{"formula": "ordered In₀.₆Al₀.₄P", "sg": "R3m", "xc": "r2SCAN+D3(BJ)-ATM", "remark": "doubtful: it includes the strain energy of another functional's geometry", "E_f [eV atom⁻¹]": -0.48}
{"formula": "MgRh₃B", "sg": "Amm2", "xc": "r²SCAN", "density of states within about 0.2 eV of the Fermi energy [states/eV per atom]": 0.685, "isotropically averaged Drude plasma energy [eV]": 5.319, "orientation-averaged ρλ product [10⁻¹⁶ Ω m²]": 8.386}
{"formula": "YScGa", "sg": "P4/nmm", "xc": "LDA", "average volume per atom [A^3/atom]": 22.3}
{"formula": "ZrNbCN", "sg": "Pmma", "xc": "PET-OMat-S (machine-learned potential)", "lowest zone-centre optic mode frequency (negative when imaginary) [cm⁻¹]": 150.2}
{"formula": "face-centered cubic platinum", "case": "uniaxial strain ε = +2% along [001]", "xc": "MEAM (force field)", "average volume per atom [A^3/atom]": 15.1, "measured": "unstrained Pt (Fm-3m): volume = 15.08 Å³/atom (diffraction)"}
{"formula": "Mg4IrCuGe2", "sg": "P-6m2", "xc": "MACE-MPA-0 (machine-learned potential)", "G_Hill [GPa]": 41.11, "modulus of elasticity (Hill average) [GPa]": 105.1, "elastic stiffness c11 [GPa]": 145.8, "elastic stiffness c12 [GPa]": 80.83, "elastic stiffness c13 [GPa]": 28.69, "elastic stiffness c33 [GPa]": 148.7}
{"formula": "ordered HgGe₀.₅Si₀.₅As₂", "sg": "I4̄", "case": "uniaxial strain ε = +1% along [001]", "xc": "r²SCAN", "remark": "without LO-TO splitting", "maximum zone-center phonon frequency (no LO-TO splitting) [cm⁻¹]": 363}
{"formula": "Ca4As2HI", "sg": "R-3m", "xc": "LDA", "directional harmonic mean hole mass ⟨1/mh*⟩⁻¹ [m_e]": 0.719}
{"formula": "RbAu₃Si", "sg": "R3m", "case": "(112̄0) plane strained biaxially by +1%", "xc": "N12", "average volume per atom [A^3/atom]": 23.3}
{"formula": "iron monoboride", "sg": "Cmcm", "case": "under +6.75% shear between [100] and [001]", "xc": "CHGNet 0.3.0 (machine-learned potential)", "lowest zone-centre optic mode frequency (negative when imaginary) [cm⁻¹]": 147.5}
{"formula": "AgHg₂BS₄", "sg": "I4̄", "xc": "PET-OMat-S (machine-learned potential)", "lowest zone-centre optic mode frequency (negative when imaginary) [cm⁻¹]": 18.15}
{"formula": "Zr2TiGeO8", "sg": "C222", "xc": "evGW0@r2SCAN", "theoretical electronic band gap [eV]": 5.37}
{"formula": "KAuS₂", "sg": "P4/mbm", "xc": "GGA-PBEsol", "static εr": 9.8}
{"formula": "Fe₅Al₃", "sg": "Im3̄m", "xc": "RPA@PBEsol", "remark": "doubtful: it includes the strain energy of another functional's geometry", "E_f [eV atom⁻¹]": -0.18}
{"formula": "Zr₃S₃Se₂Te", "sg": "P3m1", "case": "(0001) plane strained biaxially by -2.4%", "xc": "rVV10", "density of states within about 0.2 eV of the Fermi energy [states/eV per atom]": 0.239, "strain energy [meV per atom]": 11.45, "average in-plane stress (tensile positive) [GPa]": -3.265}
{"formula": "TaTiSi₂As₂", "sg": "P4mm", "xc": "HSE", "density of states within about 0.2 eV of the Fermi energy [states/eV per atom]": 0.230}
{"formula": "RbMg₄P₂As", "sg": "P4/mmm", "xc": "LDA", "lowest zone-centre optic mode frequency (negative when imaginary) [cm⁻¹]": 38.75}
{"formula": "HfTi2IrAu2Al3", "sg": "Amm2", "xc": "SevenNet-0 (machine-learned potential)", "average volume per atom [A^3/atom]": 17.5}
{"formula": "YLaO₃", "sg": "R32", "xc": "DD-RSH-CAM", "theoretical Eg^dir [eV]": 6.966}
{"formula": "ordered KAl₀.₅In₀.₅O₂", "sg": "P2/m", "case": "lattice parameters set to K₂ScInO₄ values", "xc": "GGA-PBEsol", "lowest zone-centre optic mode frequency (negative when imaginary) [cm⁻¹]": 42.03, "average ε∞": 3.753, "polarization-averaged long-wavelength refractive index": 1.937}
{"formula": "NaCaLaBr₆", "sg": "P3", "xc": "HSE", "remark": "without LO-TO splitting", "maximum zone-center phonon frequency (no LO-TO splitting) [cm⁻¹]": 146}
{"formula": "Ta₆Mn₄CoPd", "sg": "I4/mmm", "xc": "GGA-PBEsol", "remark": "without LO-TO splitting", "maximum zone-center phonon frequency (no LO-TO splitting) [cm⁻¹]": 290}
{"formula": "HgZn₂Se₃", "sg": "C2", "xc": "r2SCANh", "theoretical electronic band gap [eV]": 1.55}
{"formula": "Y₂ScAg₃O₆", "sg": "C2/m", "xc": "MACE-MPA-0 (machine-learned potential)", "lowest zone-centre optic mode frequency (negative when imaginary) [cm⁻¹]": 38.58}